| Compound | Space group | System | Theory | Remark | Result | lab value |
|---|---|---|---|---|---|---|
| CoB | Pnma | under biaxial strain of +1.6% in the (001) plane | r²SCAN | - | unit-cell edge length a 5.195 angstrom; b-axis lattice constant 3.093 angstrom; unit cell dimension c 3.832 angstrom; crystal density 7.522 g/cc; average distance from each atom to its closest neighbor 1.954 angstrom; shortest B–X distance (X in the first shell) 1.849 angstrom | CoB (Pnma): a = 5.247, b = 3.045, c = 3.954 Å (Guinier powder XRD, on the paper's own axes); unstrained CoB (Pnma): density 7.25 g/cm³ (291 K) |
| chalcopyrite AgAlS$_{2}$ | I-42d | - | PET-MAD-S 1.6 (machine-learned potential) | - | mean atomic volume 21.3 Å³/atom | volume 20.80 Å³/atom (diffraction) |
| NaInS$_{2}$ | P3m1 | - | HSE06 | - | mean atomic volume 23.2 Å³/atom | NaInS2 (R-3m): volume 20.76 Å³/atom (diffraction) |
| IrPd | P-6m2 | - | HSE12 | without LO-TO splitting | top zone-centre optical mode 195 1/cm | - |
| Cu$_{2}$HgSiSTe$_{2}$Se | Cm | under +1.2% shear between [001] and [010] | HISS | - | computed band gap 1.34 eV | - |
| HfTaMg$_{2}$ | P4/mmm | - | HSE12 | - | computed band gap 0.00 eV | - |
| InAl$_{3}$Bi$_{4}$ | Cm | - | AM05 | without LO-TO splitting | top zone-centre optical mode 288 1/cm | - |
| BaCdOSe | P6$_{3}$mc | - | rMS-RPBEl | - | reciprocal of the direction-averaged inverse hole effective mass 0.444 m₀ | - |
| SrLaAsS | R3m | - | r²SCAN | - | enthalpy of formation -2.09 eV atom⁻¹ | - |
| Sc$_{6}$O | P-31m | -3% axial strain in the [0001] direction | r²SCAN | - | unit-cell edge length a 5.740 angstrom; unit cell dimension c 5.061 angstrom; crystal density 3.286 g/cc; average distance from each atom to its closest neighbor 2.232 angstrom; shortest O–X distance (X in the first shell) 2.232 angstrom; largest O–ligand distance in the first coordination shell 2.232 angstrom | - |
| Ba2Au4AlGaGe2 | C222 | - | PET-OMat-S (machine-learned potential) | - | enthalpy of formation -0.54 eV atom⁻¹ | - |
| Cd$_{2}$Sn$_{2}$AsSb$_{3}$ | C2 | ε = +3% along [100], all other strain components zero | r²SCAN | - | softest optical mode frequency at q = 0 (negative if unstable) 39.45 1/cm | - |